{"formula": "Ir2Ni", "sg": "P-3m1", "case": "+2% uniaxial strain along [11-20], other dimensions held", "xc": "GGA-PBEsol", "remark": "without LO-TO splitting", "ω_max(Γ) [cm^-1]": 259}
{"formula": "In3VZr2", "sg": "R-3m", "xc": "GGA-PBEsol", "remark": "without LO-TO splitting", "ω_max(Γ) [cm^-1]": 345}
{"formula": "La2AsBi", "sg": "R-3m", "xc": "MACE-MPA-0 (machine-learned potential)", "remark": "without LO-TO splitting", "ω_max(Γ) [cm^-1]": 136}
{"formula": "BaB2HfO6", "sg": "R-3", "case": "uniaxial strain ∥ [11-20]: +1%", "xc": "HSE", "remark": "without LO-TO splitting", "ω_max(Γ) [cm^-1]": 1277}
{"formula": "LaAuZn2", "sg": "R3m", "xc": "MACE-MPA-0 (machine-learned potential)", "remark": "without LO-TO splitting", "ω_max(Γ) [cm^-1]": 158}
{"formula": "Rb3AsO4", "sg": "P63", "xc": "GGA-PBEsol", "remark": "without LO-TO splitting", "ω_max(Γ) [cm^-1]": 774}
{"formula": "AgIrSc2", "sg": "P4/mmm", "xc": "GGA-PBEsol", "remark": "without LO-TO splitting", "ω_max(Γ) [cm^-1]": 268}
{"formula": "ceria (CeO2)", "case": "uniaxial strain ∥ [110]: +0.8%", "xc": "r²SCAN", "remark": "without LO-TO splitting", "ω_max(Γ) [cm^-1]": 436, "expt.": "unstrained CeO2 (fluorite, Fm-3m): highest zone-centre phonon = 465 cm⁻¹"}
{"formula": "Al2HfO5", "sg": "C2/c", "xc": "GGA-PBEsol", "remark": "without LO-TO splitting", "ω_max(Γ) [cm^-1]": 798}
{"formula": "AlGaPAs", "sg": "R3m", "case": "uniaxial strain ∥ [0001]: -3%", "xc": "GFN1-xTB (tight binding)", "remark": "without LO-TO splitting", "ω_max(Γ) [cm^-1]": 410}
{"formula": "Y6WO12", "sg": "R-3", "case": "+2.4% uniaxial strain along [0001], other dimensions held", "xc": "HSE", "remark": "without LO-TO splitting", "ω_max(Γ) [cm^-1]": 795}
{"formula": "Na2K4PAs", "sg": "P-6m2", "case": "constrained to the K4Na2PSb lattice", "xc": "GGA-PBEsol", "remark": "without LO-TO splitting", "ω_max(Γ) [cm^-1]": 151}